Simulation summary

wurtzite boron monophosphide [#186] | GGA-PBEsol (remark: without LO-TO splitting) | ω_max(Γ) 807 cm⁻¹ [observed: BP (zinc blende, F-43m): highest zone-centre phonon 794 cm⁻¹ (300 K, Raman scattering)]
beryllium [#194] | GGA-PBE | atomic volume 8 Å^3/atom [observed: volume 8.11 Å³/atom (diffraction)]
Nb2CAs MAX phase [P63/mmc] | PET-OMAD-S (machine-learned potential) | bulk modulus B 205 GPa [observed: bulk modulus 224 GPa (295 K, synchrotron X-ray diffraction in a diamond anvil cell to 41 GPa)]
NaPF6 [Fm-3m], +3% biaxial strain in the (001) plane | GGA-PBEsol | average in-plane stress (σ_xx + σ_yy)/2 (tensile > 0) 1.366 GPa
AlB2-type tantalum diboride | GGA-PBE | atomic volume 9 Å^3/atom [observed: volume 8.98 Å³/atom (diffraction)]
PtAuCu6 [#225] | PET-OMAD-S (machine-learned potential) | bulk modulus B 172 GPa
NaMoO2 [#166] | GGA-PBEsol | atomic volume 10 Å^3/atom
Mo [Im-3m], +0.8% biaxial strain in the (001) plane | PET-OMat-S (machine-learned potential) | atomic volume 16 Å^3/atom [observed: unstrained Mo (Im-3m): volume 15.59 Å³/atom (diffraction)]
SrMg2Sb2 [C2/m] | PET-OMAD-S (machine-learned potential) | Debye temperature from elastic constants 260.2 K
Ta2WRu [#123] | GGA-PBE (remark: doubtful) | Fermi velocity averaged over the Fermi surface 3.436 10⁵ m/s
wurtzite ZnS [P63mc], -3% biaxial strain in the (0001) plane | PBEsol+D3 | directionally averaged hole effective mass (harmonic mean) 0.434 mₑ | E_strained − E_unstrained 19.57 meV/atom | average in-plane stress (σ_xx + σ_yy)/2 (tensile > 0) -5.452 GPa [observed: unstrained ZnS (P63mc): hole mass 1.4 m_e (along c, top)]
CaF2 [Fm-3m] | optB88-vdW | average electron effective mass 0.55 mₑ
hexagonal cadmium(II) telluride, under an applied pressure of 6 GPa | r2SCAN meta-GGA | atomic volume 31 Å^3/atom [observed: CdTe (F-43m) at ambient pressure: volume 34.01 Å³/atom (diffraction)]
dilithium cyanamide [#139], +2% axial strain along [001] at fixed cross-section | GGA-PBE | average electron effective mass 0.75 mₑ
HfTaVC2 [#160] | r2SCAN meta-GGA | E_form -0.7 eV atom⁻¹
WC-type niobium(III) nitride, ε_[11-20] = +1%, uniaxial | DFT-LDA | atomic volume 11 Å^3/atom [observed: unstrained NbN (P-6m2): volume 10.44 Å³/atom (diffraction)]
ScAlN2 [#156] | revTPSS | directionally averaged hole effective mass (harmonic mean) 2.695 mₑ
SrGaSiH [P3m1] | PBE+D3(BJ) | calculated E_g 0.3 eV
V3HfCN3 [#99], using the Ti3HfCN3 cell parameters | r2SCAN meta-GGA (remark: doubtful) | density of electronic states g(E) within roughly 0.2 eV on either side of the Fermi level 0.458 states/eV per atom | spin polarization ratio near the Fermi energy 38.05 % | maximum spin magnetic moment on a single atom 1.671 μ_B
Al2SbP [#115] | HSE06@PBE | calculated E_g 1.2 eV
BeCdSSe [P3m1] | PBEsol+D3(BJ) | average electron effective mass 0.16 mₑ
LaAgSb2 [#129] | PET-OMAD-S (machine-learned potential) | elastic modulus C44 25.42 GPa | Poisson's ratio from the Hill-averaged bulk and shear moduli 0.311 | polycrystalline P-wave velocity 3.620 km/s | transverse sound velocity v_t of the polycrystalline aggregate 1.896 km/s | Debye temperature from elastic constants 214.5 K [observed: Debye temperature 260 K (layered tetragonal Sb-square-net structure, single crystal, calorimetric, relaxation calorimetry)]
AlIn3N4 [#215] | GGA-PBEsol | Voigt–Reuss–Hill shear modulus 64.61 GPa | Hill-averaged Young's modulus 169.5 GPa | elastic modulus C11 198.7 GPa | elastic modulus C12 125.9 GPa | elastic modulus C44 94.83 GPa
nickel monoaluminide [#187], using the AgAl cell parameters | GGA-PBE | softest optical mode frequency at q = 0 (negative if unstable) 104.6 cm⁻¹